First-principles data

DFT (PBEsol) run on TlAlPAs (space group P3m1) finished: modulus of rigidity (Hill average) = 29.14 GPa, isotropic Young's modulus in the Voigt–Reuss–Hill (VRH) scheme = 75.66 GPa, stiffness matrix element C11 = 102.9 GPa, stiffness matrix element C12 = 45.04 GPa, stiffness matrix element C13 = 34.82 GPa, stiffness matrix element C33 = 127.5 GPa
DFT (PBEsol) run on monoclinic Na2O6BrCl (space group Cm) finished: calculated density = 2.650 g/cm³, mean NN distance = 1.744 Å, unit-cell edge length a = 6.218 Å, lattice constant b = 5.975 Å, length of lattice vector c = 9.076 Å, β (conventional cell) = 107.0 degrees
PET-OMat-S (machine-learned potential) run on rhombohedral bismuth selenide (space group R-3m) finished: average volume per atom = 28.1 Å³ per atom; vs measured: volume 28.38 Å³/atom (diffraction)
DFT (PBE) run on hexagonal-diamond germanium, biaxially strained by +1.2% in the (0001) plane finished: average volume per atom = 24.6 Å³ per atom; vs measured: unstrained Ge (Fd-3m): volume 22.64 Å³/atom (298 K, diffraction)
DFT (PBEsol) run on tetragonal niobium phosphide (space group I41md), biaxially strained by +0.5% in the (100) plane (remark: without LO-TO splitting) finished: maximum zone-center phonon frequency (no LO-TO splitting) = 388 cm^-1; vs measured: unstrained NbP (I41md): highest zone-centre phonon 391 cm⁻¹ (single crystal, Raman at room temperature)
DFT (r2SCAN) run on trigonal SnGeO4 (space group P321), 1 GPa finished: electron band mass = 0.43 m0
DFT (PBE) run on monoclinic Li2VGaO4 (space group P2/m), in the Li2VAlO4 lattice finished: mean NN distance = 2.019 Å, average distance from the Ga site to its 6 nearest neighbors = 2.004 Å
DFT (PBE) run on ScGaO3 (space group R32), -2.4% biaxial strain in the (0001) plane finished: lowest zone-centre optic mode frequency (negative when imaginary) = 162.9 cm^-1
DFT (PBE) run on D8₈ Mn5Si3 finished: calculated density = 6.061 g/cm³, mean NN distance = 2.393 Å, unit-cell edge length a = 6.891 Å, length of lattice vector c = 4.783 Å, mean radius of the first coordination shell around the manganese site = 2.684 Å; vs measured: density 6.01 g/cm³ (hexagonal), a = 6.912, c = 4.81 Å (hexagonal)
DFT (PBE) run on orthorhombic Ga2Al2AsP3 (space group Fmm2), under uniaxial strain of +2% in the [010] direction, other dimensions fixed finished: mean NN distance = 2.407 Å, shortest Ga–neighbor distance in the first coordination shell = 2.397 Å, maximum distance from Ga to its first-shell neighbors = 2.475 Å
LDA (VWN) run on rhombohedral CdSiN2 (space group R3m) finished: theoretical band-gap energy = 0.00 eV
DFT (PBE) run on rhombohedral B2NP (space group R3m) finished: average volume per atom = 8.9 Å³ per atom
DFT (PBE) run on tetragonal NaLiPb2Cl6 (space group P4/mmm), 3 GPa finished: unit-cell edge length a = 5.426 Å, length of lattice vector c = 11.01 Å, calculated density = 3.366 g/cm³, mean NN distance = 2.927 Å, average distance from the Na site to its 12 nearest neighbors = 4.046 Å
MACE-MPA-0 (machine-learned potential) run on orthorhombic Ir2Pt3PdSi3 (space group Amm2) finished: E_f = -0.50 eV atom⁻¹
CHGNet 0.3.0 (machine-learned potential) run on WC-type niobium nitride finished: compression modulus = 347 GPa; vs measured: NbN (hexagonal epsilon-NbN, P63/mmc): bulk modulus 373.3 GPa (ceramic, 300 K, ultrasonic interferometry)
DFT-LDA run on trigonal RuNi2Si6 (space group P-3m1), biaxially strained by +1.6% in the (0001) plane finished: DOS near EF (about ±0.2 eV) = 0.274 states/eV per atom
DFT (PBEsol) run on tetragonal diindium pentatelluride (space group I4/m) (remark: doubtful) finished: static k value = 24.6
DFT (PBE) run on hexagonal Sc2Pb2CP2 (space group P-6m2), in the Sc2Cd2CP2 lattice finished: mean NN distance = 2.335 Å, mean radius of the first coordination shell around the lead site = 2.285 Å
WC run on B3 aluminum arsenide, +1.5% strain applied along the [111] axis finished: electron band mass = 0.32 m0; vs measured: unstrained AlAs (F-43m): electron mass 0.71 m_e (low temperature)
DFT (PBEsol) run on rutile copper(II) fluoride (space group P42/mnm), biaxially strained by -1.2% in the (001) plane finished: average volume per atom = 11.1 Å³ per atom; vs measured: unstrained CuF2 (P21/c): volume 11.57 Å³/atom (diffraction)
GFN1-xTB (tight binding) run on orthorhombic boron nitride (space group Fmm2), -2% strain applied along the [010] axis finished: electron band mass = 0.94 m0
DFT (PBE) run on tetragonal Sc2ZnPb (space group P4/mmm), +1.5% strain applied along the [100] axis finished: DOS near EF (about ±0.2 eV) = 0.655 states/eV per atom, mean Fermi velocity ⟨vF⟩ = 3.111 10⁵ m/s
DFT (PBE) run on trigonal CdZnSSe (space group P3m1), biaxially strained by -1% in the (0001) plane finished: (0001) out-of-plane strain = 0.667 %
DFT (PBE) run on trigonal MgCdSSe (space group P3m1), biaxially strained by -2.4% in the (10-10) plane (remark: without LO-TO splitting) finished: maximum zone-center phonon frequency (no LO-TO splitting) = 304 cm^-1
PBE+U run on rhombohedral BaSr4Mn5O15 (space group R-3m) finished: total magnetic moment per atom = 0.64 Bohr magnetons per atom
DFT (PBE) run on orthorhombic TaNbAsP (space group Imm2), biaxially strained by +3% in the (010) plane (remark: doubtful) finished: DOS near EF (about ±0.2 eV) = 0.146 states/eV per atom
optB88-vdW run on zinc-blende hafnium nitride finished: DOS near EF (about ±0.2 eV) = 0.323 states/eV per atom, mean Fermi velocity ⟨vF⟩ = 7.362 10⁵ m/s
SevenNet-l3i5 (machine-learned potential) run on monoclinic InAl3O6 (space group Cm) finished: E_f = -2.51 eV atom⁻¹
HSE06@PBE run on rhombohedral sodium metaphosphate (space group R-3c) finished: theoretical min. direct gap = 5.821 eV
DFT (PBEsol) run on rhombohedral Zn5S2Te3 (space group R3m), -1.5% strain applied along the [1-100] axis finished: E_strained − E_unstrained = 1.236 meV atom⁻¹, applied uniaxial stress (σ > 0 for tension) = -1.085 GPa
DFT (PBE) run on hexagonal CdGeAs4P2 (space group P-6m2) (remark: doubtful: it includes the strain energy of another functional's geometry) finished: E_f = 0.17 eV atom⁻¹
PET-OMat-S (machine-learned potential) run on rhombohedral Cs2Ba3Sr3 (space group R3m), under uniaxial strain of +2% in the [0001] direction, other dimensions fixed finished: E_strained − E_unstrained = 1.430 meV atom⁻¹, applied uniaxial stress (σ > 0 for tension) = 0.336 GPa